We ran r2SCAN, at 300 K with vibrations on TmTa2N4 (Cmcm, No. 63) and found that its equilibrium volume at room temperature (r2SCAN + phonons) is 11.57 Å^3/atom. We ran r2SCAN, at 300 K with vibrations on Be2SnSiP4 (I-4, No. 82) and found that its equilibrium volume at room temperature (r2SCAN + phonons) is 18.40 Å^3/atom. When indium mononitride (F-43m, No. 216) is calculated with r2SCAN, at 300 K with vibrations, the equilibrium volume at room temperature (r2SCAN + phonons) is 15.73 Å^3/atom. Experiment gives InN (P63mc) a volume of 15.39 Å³/atom (diffraction). We ran r2SCAN, at 300 K with vibrations on ScCo2Sn2 (Pmmn, No. 59) and found that its equilibrium volume at room temperature (r2SCAN + phonons) is 17.83 Å^3/atom.